When orthorhombic CaBeI4 (calcium beryllium iodide) (space group Cmcm) is calculated with r2SCAN+rVV10, the cell volume per atom is 36.6 Å^3/atom.
We ran r2SCAN on MgAg2 (space group Cmcm) and found that its cell volume per atom is 17.7 Å^3/atom.
When Ba2ZnO2Te (space group P4/mmm) is calculated with r2SCAN, the cell volume per atom is 22.2 Å^3/atom.
When tetragonal Na5LuW4O16 (sodium lutetium tungsten oxide) (space group I41/a) is calculated with r2SCAN, the cell volume per atom is 13.9 Å^3/atom. Experimentally, it has a volume of 14.07 Å³/atom (300 K, diffraction).
We ran r2SCAN on Y2MgTe2Br4 (space group C2/m) and found that its cell volume per atom is 34.1 Å^3/atom.
We ran r2SCAN on NaLi2AlAs2 (space group I-42d) and found that its cell volume per atom is 19.8 Å^3/atom.
When rhombohedral Ac3Cu2Se2 (actinium copper selenide) (space group R-3m) is calculated with r2SCAN, the cell volume per atom is 28.4 Å^3/atom.
We ran r2SCAN on cubic Tb-Pd-Bi compound TbPd2Bi (space group Fm-3m) and found that its cell volume per atom is 20.5 Å^3/atom.
When HfPdGe (space group F-43m) is calculated with r2SCAN+rVV10, the cell volume per atom is 18.7 Å^3/atom.
When tetragonal BaRuIrAs2 (barium ruthenium iridium arsenide) (space group I-4m2) is calculated with r2SCAN+rVV10, the cell volume per atom is 21.2 Å^3/atom.
When orthorhombic Ga2S3 (gallium sulfide) (space group Imm2) is calculated with r2SCAN, the cell volume per atom is 22.0 Å^3/atom. When Ga2S3 (Cc) is measured, the volume is 21.34 Å³/atom (294 K, diffraction).
When tetragonal FrUTaO6 (francium uranium tantalum oxide) (space group P41) (spin-unpolarized) is calculated with r2SCAN, the cell volume per atom is 17.7 Å^3/atom.
We ran r2SCAN on ScZr2CTe (space group Cmcm) and found that its cell volume per atom is 18.8 Å^3/atom.
When tetragonal Sc-Ru compound Sc3Ru (space group I-42m) is calculated with PBEsol, the cell volume per atom is 20.1 Å^3/atom.
We ran r2SCAN on orthorhombic GeF2 (space group Pnma) and found that its cell volume per atom is 16.4 Å^3/atom. In experiments on GeF2 (P212121), the volume is 16.73 Å³/atom (diffraction).
When tetragonal YbAg2Si2 (ytterbium silver silicide) (space group I4/mmm) is calculated with r2SCAN, the cell volume per atom is 18.5 Å^3/atom.
When antifluorite K2PtCl6 (space group Fm-3m) is calculated with r2SCAN, the cell volume per atom is 26.1 Å^3/atom. As measured, K2PtCl6 (Fm-3m) has a volume of 25.00 Å³/atom (20 K, diffraction).
We ran r2SCAN+rVV10 on hexagonal AuSiP (space group P63mc) and found that its cell volume per atom is 20.1 Å^3/atom.
When RbTlTe2O6 (space group R3m) is calculated with r2SCAN+rVV10, the cell volume per atom is 14.2 Å^3/atom.
When monoclinic Tl2BiSbS4 (space group Cm) is calculated with r2SCAN, the cell volume per atom is 27.3 Å^3/atom.
We ran r2SCAN on trigonal Ba-Cu-Ga compound Ba2Cu2Ga (space group P-3m1) and found that its cell volume per atom is 31.1 Å^3/atom.
We ran r2SCAN on rhombohedral MgInGaO4 (magnesium indium gallium oxide) (space group R3m) and found that its cell volume per atom is 11.6 Å^3/atom.
We ran r2SCAN+rVV10 on trigonal Li2SnF6 (lithium tin fluoride) (space group P-31m) and found that its cell volume per atom is 10.4 Å^3/atom.
We ran r2SCAN on tetragonal HfTiSi (hafnium titanium silicide) (space group I4/mmm) and found that its cell volume per atom is 17.2 Å^3/atom.
We ran r2SCAN+rVV10 on orthorhombic Ra-Tl-Bi compound Ra2TlBi2 (space group Immm) and found that its cell volume per atom is 41.3 Å^3/atom.
When tetragonal Os-Ga-Sn compound OsGa2Sn (space group P42/mnm) is calculated with PBEsol, the cell volume per atom is 18.8 Å^3/atom.
When orthorhombic Na2PdSb2 (sodium palladium antimonide) (space group Cmcm) is calculated with r2SCAN+rVV10, the cell volume per atom is 26.1 Å^3/atom.
When PbNb2S4 (space group R-3m) is calculated with r2SCAN, the cell volume per atom is 21.2 Å^3/atom.
We ran r2SCAN on LaAcC4 (space group C2/m) and found that its cell volume per atom is 18.1 Å^3/atom.
When rhombohedral NaMo6Se2S6 (space group R-3) is calculated with r2SCAN, the cell volume per atom is 19.4 Å^3/atom.
When orthorhombic HfIrSi (hafnium iridium silicide) (space group Pnma) is calculated with r2SCAN, the cell volume per atom is 15.7 Å^3/atom.
We ran r2SCAN on monoclinic Rb3ReN3 (rubidium rhenium nitride) (space group C2/m) and found that its cell volume per atom is 21.9 Å^3/atom.